First-principles data

PET-MAD-S 1.6 (machine-learned potential) gives Hg4S2SeTe (space group P-4m2) a lowest Γ-point phonon frequency excluding acoustic modes (imaginary reported as negative) of 21.89 cm⁻¹.
HSE06 gives VRu2Hg (space group Fm-3m) (at 10 GPa) a lowest Γ-point phonon frequency excluding acoustic modes (imaginary reported as negative) of 146.6 cm⁻¹.
As measured, unstrained NbN (phase not stated) has a band gap of 0 eV (a metal, no gap). PBEsol predicts that NbN (space group I41md, No. 109) (+2.4% biaxial strain in (001), no Poisson relaxation) has a computed band-gap energy of 0.45 eV.
GFN1-xTB (tight binding) gives NbRh7 (space group Fm-3m, No. 225) a polycrystalline longitudinal sound velocity of 5.620 km s⁻¹, a S-wave velocity of the polycrystalline material of 3.259 km s⁻¹ and a Debye temperature (elastic) of 446.3 K.
PET-OMat-S (machine-learned potential) predicts that TiZn5Sb (space group P4/mmm) (remark: without LO-TO splitting) has a highest-frequency Γ mode without LO–TO splitting of 238 cm⁻¹.
r²SCAN predicts that SnCu (space group Cmcm) has a N(E) within ~0.2 eV of E_F of 0.316 states/eV per atom, a Fermi-surface average of v_F of 11.65 10⁵ m/s, a direction-averaged ω_p of 8.414 eV and a ρ_0λ averaged over transport directions of 8.944 10⁻¹⁶ Ω m².
r²SCAN gives MgLaCu2 (space group Fm-3m, No. 225) (+3.6% (111) biaxial strain) (remark: doubtful) an energy difference ΔE with respect to the unstrained lattice of 8.182 meV/atom.
As measured, unstrained Mg2Si (Fm-3m) has a volume of 21.34 Å³/atom (diffraction). r²SCAN gives beta-Mg2Si (+3% (110) biaxial strain) an atomic volume of 22.2 Å³/atom.
r2SCAN+rVV10 gives Sr3Ag2Mg2P4 (space group P-3m1, No. 164) (+2% (10-10) biaxial strain) a computed minimum direct energy gap of 0.735 eV.
r²SCAN predicts that Cd4SnS3Se2 (space group Imm2, No. 44) has an atomic volume of 22.1 Å³/atom.
r²SCAN gives Hf3C2N (space group I4/mmm, No. 139) a c-axis resistivity–mean free path product of 14.36 10⁻¹⁶ Ω m².
CAM-B3LYP predicts that K2Li2SSe (space group P4mm) has a computed band-gap energy of 6.63 eV.
SG4 predicts that CaYSe2 (space group P4/mmm) has an atomic volume of 23.7 Å³/atom.
PBEsol predicts that Cu2Co2PtNi (space group P4/mmm, No. 123) (+1% (001) biaxial strain) (remark: without LO-TO splitting) has a highest-frequency Γ mode without LO–TO splitting of 279 cm⁻¹.
evGW@r2SCAN predicts that MgHg2Zn2Se5 (space group I-4m2, No. 119) has a computed band-gap energy of 1.53 eV.
LDA predicts that Ta2WCB2 (space group Amm2, No. 38) has a N(E) within ~0.2 eV of E_F of 0.549 states/eV per atom.
rVV10 gives ZrTiSe2Te2 (space group P2/m, No. 10) an atomic volume of 27.2 Å³/atom.
r²SCAN predicts that ScZn2SbS3O3 (space group P1, No. 1) has a maximum zone-centre vibrational frequency of the computational cell of 583.8 cm⁻¹.
PBEsol predicts that Mg2B (space group P-3m1, No. 164) has a bulk elastic modulus of 66 GPa.
When In2S3 (R-3c) is measured, the volume is 21.83 Å³/atom (diffraction). r²SCAN predicts that In2S3 (space group Imm2, No. 44) has an atomic volume of 26.7 Å³/atom.
PBEsol gives SrCa3Ge4 (space group Cm, No. 8) (uniaxial ε_[100] = +2%, ε_⊥ = 0) a lowest Γ-point phonon frequency excluding acoustic modes (imaginary reported as negative) of 81.31 cm⁻¹.
HISS+SOC predicts that YZr2Rh (space group P4mm, No. 99) (remark: doubtful: it relaxed to a cell whose proportions differ from the given one's by over 8%) has a N(E) within ~0.2 eV of E_F of 0.440 states/eV per atom and a Fermi-surface average of v_F of 3.294 10⁵ m/s.
HSE06 gives MgCd4Se3S2 (space group C2) a calculated density of 4.777 g/cm^3, a mean nearest-neighbour (NN) spacing of 2.542 Å, a cell length a of 13.38 Å, a b-axis lattice constant of 5.999 Å, a unit-cell parameter c of 9.472 Å and a lattice angle β of the conventional cell of 134.9 deg.
MACE-MPA-0 (machine-learned potential) gives Y3Rh2Ag (space group P4/mmm, No. 123) a bulk elastic modulus of 81 GPa.